Simulation summary

Compound, Space group, experimental value, Method, Remark, Result
CuRb4O4, C2/m, -, DFT (r2SCAN), -, V/N 20.1 Å3/atom
LaKS2, R-3m, -, hybrid DFT (HSE06), -, calculated E_g^dir 3.79 eV
RuNaAsO6, C2, -, DFT (r2SCAN), -, formation energy -1.24 eV per atom
RbClO4, I4_1/amd, -, hybrid DFT (HSE06), -, calculated bandgap 7.58 eV
VCaO3, P4mm, -, r2SCAN+U, -, magnetic moment per atom 0.00 μB/atom
PaInO4, C2/c, -, r2SCAN+rVV10, -, V/N 12.8 Å3/atom
AlCo2MgSe4, I-4, -, DFT (r2SCAN), -, largest atomic magnetic moment 2.16 Bohr magnetons; volume magnetization μ_0M 0.00 T
ScHoO2Br2, Pmmn, -, r2SCAN+rVV10, 4f moments left out, magnetic moment per atom 0.00 μB/atom
Zr2Mg8As3Se7, R-3m, -, DFT (LDA), -, V/N 19.6 Å3/atom
γ-Li3N, -, Li3N (P6/mmm): band gap = 2.2 eV (300 K), hybrid DFT (HSE06), -, calculated bandgap 5.03 eV
Cd3Bi2I12, P622, -, r2SCAN+rVV10, -, magnetic moment per atom 0.00 μB/atom
EuBO3, R-3c, -, DFT (r2SCAN), -, magnetic moment per atom 1.20 μB/atom
CuB6S3, R-3, -, DFT (r2SCAN), -, ρ 3.10 g cm⁻³; cohesive energy 5.17 eV per atom
Eu4H3Cl5, P-42m, -, DFT (PBE), -, formation energy -1.70 eV per atom
ScCuCaTe3, Cmcm, -, r2SCAN+rVV10, -, ρ 5.61 g cm⁻³; cohesive energy 4.25 eV per atom
CuP2, Pca2_1, CuP2 (P21/c): formation enthalpy = -29 kcal/mol (298 K), hybrid DFT (HSE06), -, formation energy -0.19 eV per atom
cubic CaGeO3 perovskite, Pm-3m, -, r2SCAN+rVV10, -, magnetic moment per atom 0.00 μB/atom
MnGeO3, Fddd, MnGeO3 (Pbca): volume = 12.20 Å³/atom (diffraction), r2SCAN+U, -, V/N 10.9 Å3/atom
MgBaSe2, R-3m, -, hybrid DFT (HSE06), -, calculated E_g^dir 2.96 eV
RbScF4, P4/mbm, -, hybrid DFT (HSE06), -, calculated bandgap 8.72 eV
ScFeO3, P6_3cm, -, DFT (r2SCAN), -, ρ 4.48 g cm⁻³; formation energy ΔE_cp relative to the most competing phases 21 meV/atom; cohesive energy 6.19 eV per atom
Co2Sr2O5, Amm2, -, hybrid DFT (HSE06), -, calculated E_g^dir 2.08 eV; ρ 5.23 g cm⁻³
BiCdO2Br, Amm2, -, hybrid DFT (HSE06), -, calculated E_g^dir 3.39 eV
Cu2MnLi3, Pmmn, -, DFT (r2SCAN), -, calculated bandgap 0.00 eV